We ran PET-OMAD-S (machine-learned potential) on Ga4As2BiP (I-4) and found that its bulk modulus is 59 GPa.
When ScTaO2 (R3m) is calculated with r²SCAN, the resistivity times mean free path, ρλ (in the basal plane) is 18.95 10⁻¹⁶ Ω m² and the resistivity times mean free path, ρλ (along c) is 84.33 10⁻¹⁶ Ω m².
When trigonal ordered Sn0.25Ge0.75 (P3m1, no. 156) (under uniaxial strain of -1% in the [11-20] direction) is calculated with r²SCAN, the volume is 25.6 Å³ per atom.
When hexagonal Zn4AuZr (P6/mmm, no. 191) (+0.8% biaxial strain parallel to (11-20)) is calculated with r²SCAN, the lowest optical phonon at the zone centre (negative if imaginary) is 68.13 cm⁻¹.
When SnTaAsO6 (P312) is calculated with HISS, the calculated band gap is 3.24 eV.
We ran r²SCAN on orthorhombic V2CN (Amm2, no. 38) and found that its calculated band gap is 0.00 eV.
When trigonal CdSb2 (P-3m1, no. 164) is calculated with PET-MAD-S 1.6 (machine-learned potential), the lowest optical phonon at the zone centre (negative if imaginary) is 78.99 cm⁻¹.
When hexagonal Ca3As2P (P-62m, no. 189) (under uniaxial strain of -0.75% in the [0001] direction) is calculated with r²SCAN, the lowest optical phonon at the zone centre (negative if imaginary) is 93.43 cm⁻¹.
When tetragonal ordered La5Mg0.5Cd0.5 (I4/mmm, no. 139) is calculated with r²SCAN, the bulk modulus is 25 GPa.
When tetragonal Rh3IrMo4 (I4/mmm, no. 139) is calculated with HSE06, the calculated band gap is 0.00 eV.
We ran HSE12 on monoclinic WPb2O5 (C2/c, no. 15) and found that its electron effective mass is 0.53 electron masses.
When rhombohedral AlTiH6 (R-3, no. 148) is calculated with PBEsol+DMFT, the largest lasting moment of a d shell in the paramagnet is 0.362 μB, the largest instantaneous moment of a d shell is 1.549 μB and the mass enhancement of the quasiparticles is 1.444.
When Mo2Rh (Cmme) is calculated with r²SCAN, the density of states within about 0.2 eV of the Fermi level is 0.715 states/eV per atom, the Drude plasma energy (mean over directions) is 6.121 eV and the resistivity times mean free path, ρλ (mean over directions) is 8.195 10⁻¹⁶ Ω m².
We ran WC on rhombohedral Al3RhS6 (R-3, no. 148) and found that its formation energy is -0.92 eV per atom.
We ran GGA-PBEsol on hexagonal RhMoP (P-62m, no. 189) and found that its phonon-limited resistivity at 300 K is 73.9 μΩ cm.
We ran HSE03 on tetragonal Rh2FeSc3 (P4/mmm, no. 123) and found that its density of states within about 0.2 eV of the Fermi level is 0.306 states/eV per atom, its spin polarisation near the Fermi level is 21.95 % and its largest spin moment on one atom is 2.563 μB.
We ran rVV10 on trigonal WNb2ZrS8 (P3m1, no. 156) and found that its shear modulus (Hill average) is 21.90 GPa, its Young's modulus (Hill average) is 57.54 GPa, its elastic constant C11 is 165.4 GPa, its elastic constant C12 is 61.18 GPa, its elastic constant C13 is 11.62 GPa and its elastic constant C33 is 53.76 GPa.
We ran r²SCAN on CuGaC4N4 (P-43m) (+0.75% uniaxial strain along [111]) and found that its volume is 19.6 Å³ per atom.
When cubic GaGd3O (Pm-3m, no. 221) (under uniaxial strain of -1.2% in the [001] direction) is calculated with HSE06 (remark: not the ground state), the calculated band gap is 0.00 eV.
We ran r²SCAN on tetragonal BaSiN2 (I-42d, no. 122) (remark: without LO-TO splitting) and found that its highest zone-center phonon is 996 cm⁻¹.
We ran rVV10 on monoclinic ordered Sb2Te0.75S2.25 (Pm, no. 6) and found that its electron effective mass is 0.32 electron masses.
When monoclinic CaOBr (C2/m, no. 12) is calculated with rSCAN (remark: doubtful: it includes the strain energy of another functional's geometry), the formation energy is -2.26 eV per atom.
When rhombohedral Ni3Mo (R-3m, no. 166) is calculated with GGA-PBEsol, the formation energy is 0.13 eV per atom.
We ran r²SCAN on fergusonite lutetium orthotantalate (C2/c, no. 15) (under uniaxial strain of -1% in the [001] direction) and found that its volume is 11.8 Å³ per atom. As measured, unstrained LuTaO4 (P2/c) has a volume of 11.92 Å³/atom (diffraction).